| crystal | symmetry | system | theory | remark | result | experimental value |
|---|---|---|---|---|---|---|
| Mg1 S1 Se1 Te1 Zn2 | C2 | - | PBEsol | - | aggregate compressional wave velocity VP 4.375 km/s; transverse acoustic velocity vT in polycrystalline form 2.223 km/s; elastic Debye temperature θD 256.3 K | - |
| B1 Ir1 | Cmcm | - | MACE-MPA-0 (machine-learned potential) | - | volume per atom 11.3 Å^3/atom | - |
| Ag3 Nb1 Se1 Te3 | R3m | - | HSE06 | - | calculated band-gap energy 0.59 eV | - |
| Nb2 Pd1 Te6 | C2/m | - | vdW-DF3-opt2 | - | calculated band-gap energy 0.00 eV | - |
| Ag1 In1 Sb1 | P4/nmm | - | r²SCAN | - | formation energy 0.07 eV per atom | - |
| B20 NiSi | P213 | - | PET-MAD-S 1.6 (machine-learned potential) | - | volume per atom 11.2 Å^3/atom | NiSi (Pnma): volume 12.10 Å³/atom (diffraction) |
| CdGa2Se2 | R-3m | - | PBEsol | without LO-TO splitting | ω_max(Γ) 304 cm-1 | - |
| Bi1 In1 Pd3 Sn1 | R3 | - | MACE-MPA-0 (machine-learned potential) | - | elastic stiffness c44 26.70 GPa; isotropic Poisson ratio (VRH) 0.440; aggregate compressional wave velocity VP 2.821 km/s; transverse acoustic velocity vT in polycrystalline form 0.923 km/s; elastic Debye temperature θD 113.3 K | - |
| ordered YSi0.75Ge0.25 | Cm | - | MACE-MPA-0 (machine-learned potential) | without LO-TO splitting | ω_max(Γ) 280 cm-1 | - |
| SnGeSi | P-3m1 | - | MACE-MPA-0 (machine-learned potential) | without LO-TO splitting | ω_max(Γ) 361 cm-1 | - |
| La3Y2Ta2O12 | Cm | - | r2SCAN+D3(BJ)-ATM | - | volume per atom 14.6 Å^3/atom | - |
| Br2 Cl2 In3 O4 Sc1 | Fmm2 | - | r2SCAN+D3(BJ) | - | formation energy -2.03 eV per atom | - |
| B20 CoSi | P213 | -1.2% uniaxial strain along [110] | GFN1-xTB (tight binding) | - | strain energy 1.047 meV atom⁻¹; uniaxial stress (tension positive) -2.474 GPa | - |
| Li2 P2 Rb1 Sc1 | P-3m1 | - | HSE06 | - | volume per atom 20.7 Å^3/atom | - |
| In3 Ni2 | P-3m1 | +1.6% uniaxial strain along [11-20] | PBEsol+DMFT | - | max. long-lived d moment (PM state) 0.035 μ_B; maximum short-time (τ = 0) d-shell moment 0.955 μ_B; quasiparticle mass renormalization 1.218 | - |
| Ga2S2Te | I41md | -1.5% uniaxial strain along [100] | HSE06 | - | calculated minimum vertical band gap 3.081 eV | - |
| Au2 Cs3 K1 P2 | Pm | - | r²SCAN | doubtful | static εr 14.4 | - |
| KLaSn2O6 | Imm2 | - | r²SCAN | - | formation energy -2.34 eV per atom | - |
| Mo3 S6 Te2 W1 | P3m1 | -1.2% biaxial strain in the (0001) plane | rev-vdW-DF2 | - | calculated minimum vertical band gap 1.340 eV | - |
| Ni3 Ru1 Si8 | Pm-3m | +0.8% biaxial strain in the (001) plane | TPSS | - | calculated band-gap energy 0.00 eV | - |
| Mo1 Ni2 Pt1 | I4/mmm | - | PBEsol | - | calculated band-gap energy 0.00 eV | - |
| Ba3 Pb2 S8 Sr1 | C2 | - | r²SCAN | - | theoretical density 4.576 g/cm³; average nearest-neighbor distance 2.659 Å; cell length a 10.76 Å; unit-cell parameter b 7.669 Å; unit cell dimension c 10.29 Å; lattice parameter β (conventional cell) 91.13 deg | - |
| C3 Ca3 Se1 | P-6m2 | +1% biaxial strain in the (0001) plane | HSE06 | - | calculated band-gap energy 1.98 eV | - |
| ordered Ba0.5Sr0.5Si2 | F-43m | - | r²SCAN | - | volume per atom 24.6 Å^3/atom | - |